Computed values

Nb2PdSi2 (Immm, no. 71) / DFT-r2SCAN / volume 15.2 Å³ per atom
PdPt3Te4 (C2/m) / DFT-r2SCAN / volume 21.9 Å³ per atom
ordered Rb0.5Na0.25Li0.25Br (P4mm, no. 99) / DFT (LDA) / volume 30.5 Å³ per atom
B2 CoHf / MACE-MPA-0 (machine-learned potential) (remark: not the ground state) / volume 15.6 Å³ per atom; vs measured: volume 15.84 Å³/atom (diffraction)
RbK2Cl3 (P-3m1, no. 164) / DFT-HSE06 / volume 33.5 Å³ per atom
Cs2SiCl5Br (I4mm) / PBEsol+D3 / volume 29.3 Å³ per atom
YAu5 (F-43m, no. 216) / DFT-r2SCAN / volume 19.5 Å³ per atom
Rb2ThAu2Se4 (C2/m, no. 12) / DFT-PBEsol / volume 27.7 Å³ per atom
BaSrCa2Zn (P4/mmm) / r²SCAN+SOC / volume 45.0 Å³ per atom
YAgZrS4 (Imma, no. 74) / DFT-r2SCAN / volume 23.7 Å³ per atom
NbW6 (R-3m, no. 166) / MACE-MPA-0 (machine-learned potential) / volume 16.3 Å³ per atom
ordered In0.5Ga0.5Sb (P3m1, no. 156) / DFT-PBEsol / volume 31.5 Å³ per atom
CdSnSiO5 (C2/c, no. 15), 16 GPa / MACE-MPA-0 (machine-learned potential) / volume 11.3 Å³ per atom
Li3Ti3Ir3SnSi2 (Imm2, no. 44), biaxially strained by +2.25% in the (100) plane / PET-OMAD-S (machine-learned potential) / volume 14.2 Å³ per atom
PbZn3TeS3 (Pm, no. 6) / DFT-PBEsol / volume 23.7 Å³ per atom
Mg4RhCu (I422, no. 97) / MACE-MPA-0 (machine-learned potential) / volume 18.5 Å³ per atom
Ba3SnO (Imma, no. 74) / DFT-PBEsol / volume 31.3 Å³ per atom; vs measured: Ba3SnO (Pm-3m): volume 32.34 Å³/atom (diffraction)
AlGa2NAs2 (Imm2, no. 44) / DFT-r2SCAN / volume 18.0 Å³ per atom
Mg3NSb (Pm-3m) / TM / volume 16.2 Å³ per atom
SnTiO3 (P21/m) / PET-MAD-S 1.6 (machine-learned potential) / volume 14.6 Å³ per atom
WC-type MoP, under uniaxial strain of +1.6% in the [1-100] direction / PET-MAD-S 1.6 (machine-learned potential) / volume 14.6 Å³ per atom; vs measured: unstrained MoP (P-6m2): volume 14.35 Å³/atom (diffraction)
Mn6GaSn2Si3 (Cmmm), at 8 GPa / MACE-MPA-0 (machine-learned potential) (remark: doubtful: it relaxed to a cell whose proportions differ from the given one's by over 8%) / volume 12.9 Å³ per atom
TaPdGe2 (P4/nmm, no. 129) / DFT-HSE06 / volume 16.0 Å³ per atom
Ac4SeS3Br4 (I-42m, no. 121) / PET-OMat-S (machine-learned potential) / volume 32.9 Å³ per atom
K2Ag2ThS4 (C2/m, no. 12) / DFT-r2SCAN / volume 25.3 Å³ per atom
BaCdAgGe2 (I-4m2) / DFT-PBEsol / volume 23.0 Å³ per atom
ordered ZrZnGa0.5Al0.5 (P-6m2, no. 187) / DFT-r2SCAN / volume 17.2 Å³ per atom
CsTlIn2Br4 (P2/m, no. 10) / BLYP / volume 44.5 Å³ per atom
Sc2ZnSnO6 (R3), +2% uniaxial strain along [0001] / MACE-MPA-0 (machine-learned potential) / volume 12.2 Å³ per atom
delta-NbNi3, biaxially strained by +0.8% in the (010) plane / DFT-HSE06 / volume 12.1 Å³ per atom; vs measured: unstrained NbNi3 (Pmmn): volume 12.44 Å³/atom (diffraction)
Sc3Al (Pm-3m) / DFT-r2SCAN / volume 21.7 Å³ per atom
ordered Sn0.25Ge0.75 (R-3m, no. 166) / AM05 / volume 26.1 Å³ per atom